Simulation summary

[HSE] NiAs-type niobium monosulfide, +1.5% [1-100] uniaxial strain: DOS within ~0.2 eV of E_F = 0.533 states/eV per atom, mean Fermi velocity ⟨v_F⟩ = 6.642 10⁵ m/s, strain energy per atom = 1.824 meV/atom, uniaxial normal stress (compression negative) = 2.864 GPa
[MACE-MPA-0 (machine-learned potential)] Y3As2Bi (#164), ordered P3m1 structure with 33% unlike-atom pairs: second-order elastic constant C44 = 52.68 GPa, highest Gamma-point phonon wavenumber of the calculated cell = 192.8 cm^-1, ν (Hill average) = 0.257, longitudinal sound velocity v_l (polycrystalline) = 4.260 km/s, polycrystalline shear wave velocity = 2.436 km/s, Debye temperature derived from elastic moduli = 268.7 K
[EAM (force field)] Pd9Ni2Au (#123) (remark: without LO-TO splitting): highest optical phonon frequency at Γ = 220 cm^-1
[SCAN] Au2CdGeS4 (Pmn21) (remark: doubtful: it includes the strain energy of another functional's geometry): formation energy from the elements = -0.30 eV atom⁻¹
[GGA-PBEsol] Hf3VN (#12): formation energy from the elements = -0.70 eV atom⁻¹
[SCAN] Mg2MoInO6 (R3): calculated energy band gap = 0.00 eV
[PET-OMat-S (machine-learned potential)] Rb2MoOCl5 (#107): volume per atom = 29.7 Å³/atom
[GGA-PBEsol] LiIn3Sb2Te2 (#115) (remark: without LO-TO splitting): highest optical phonon frequency at Γ = 331 cm^-1
[HISS] CuCr2IO6 (#146): net spin moment = 0.60 Bohr magnetons per atom
[GGA-PBEsol] Tl3SeO4F (#140), +2.4% [001] uniaxial strain: volume per atom = 18.4 Å³/atom
[DFT-LDA] GaAl3P3Sb (#160): polycrystalline shear wave velocity = 3.590 km/s, Debye temperature derived from elastic moduli = 425.2 K
[r2SCAN+D3(BJ)] C10H4N2S2 (#2), biaxially strained by +1% in the (010) plane, cell otherwise fixed (remark: doubtful): conduction-band effective mass = 2.21 mₑ
[HSE] FeCo9Pd2 (P3m1): volume per atom = 12.9 Å³/atom
[WC] BeZrIrAl (F-43m): lowest optical-branch frequency at the BZ center (negative for an imaginary mode) = 162.3 cm^-1
[GGA-PBEsol] TaTiW2 (#221): volume per atom = 16.1 Å³/atom
[SG4] Cs3Na3P2 (P3m1): calculated energy band gap = 0.00 eV
[r²SCAN] GaAl5P5N (P3m1): calculated energy band gap = 1.07 eV
[rev-vdW-DF2] GeSe (germanium selenide) (#51): volume per atom = 29.5 Å³/atom [experiment: GeSe (Pnma): volume 22.91 Å³/atom (diffraction)]
[GGA-PBEsol] MgB4 (magnesium tetraboride) (#62), biaxially strained by +2.4% in the (100) plane, cell otherwise fixed: orientationally averaged effective hole mass (harmonic average) = 0.319 mₑ, strain energy per atom = 13.01 meV/atom, average in-plane normal stress (+ tensile, − compressive) = 9.545 GPa
[BLYP] Ti4C3O (Cmmm): DOS within ~0.2 eV of E_F = 0.336 states/eV per atom
[SevenNet-0 (machine-learned potential)] Co2Ni (#12): lowest optical-branch frequency at the BZ center (negative for an imaginary mode) = 150.5 cm^-1
[HSE] Sb4Ta2O11 (#2), (001) in-plane biaxial strain of -1.5%: calculated direct band gap = 3.718 eV
[GGA-PBEsol] Al2Hf2O7 (#12): formation energy from the elements = -3.08 eV atom⁻¹
[r²SCAN] GaTaO4 (gallium tantalate) (#12): average of the 6 shortest interatomic distances from the Ta site = 2.013 angstrom
[AM05] AuCu2AsSe4 (#111): formation energy from the elements = 0.13 eV atom⁻¹
[r²SCAN] WTi2Al3 (#38), -2.4% [001] uniaxial strain: lattice constant a = 4.027 angstrom, length of lattice vector b = 3.826 angstrom, lattice parameter c = 12.12 angstrom, density = 6.414 g/cm^3, mean nearest-neighbour distance = 2.751 angstrom, shortest bond length from W to its first coordination sphere = 2.734 angstrom
[MACE-MPA-0 (machine-learned potential)] Cd2SnMg2Se5 (I4mm): formation energy from the elements = -0.75 eV atom⁻¹
[r²SCAN] MoNb2C (#63): density = 8.647 g/cm^3, mean nearest-neighbour distance = 2.293 angstrom, lattice constant a = 3.072 angstrom, length of lattice vector b = 10.15 angstrom, lattice parameter c = 7.235 angstrom, average of the 2 shortest interatomic distances from the Nb site = 2.377 angstrom
[r²SCAN] CsReCl6 (#166): volume per atom = 31.0 Å³/atom
[r²SCAN] Ta12Cu3Ni (I4/mmm): formation energy from the elements = 0.07 eV atom⁻¹
[N12] Cu2HgSnSeTe3 (#8): volume per atom = 28.5 Å³/atom
[vdW-DF-cx] rutile VO2 (P42/mnm), +1.2% uniaxial strain along [110]: DOS within ~0.2 eV of E_F = 0.511 states/eV per atom, spin polarization near the Fermi level = 92.39 %, maximum local spin moment = 1.028 μ_B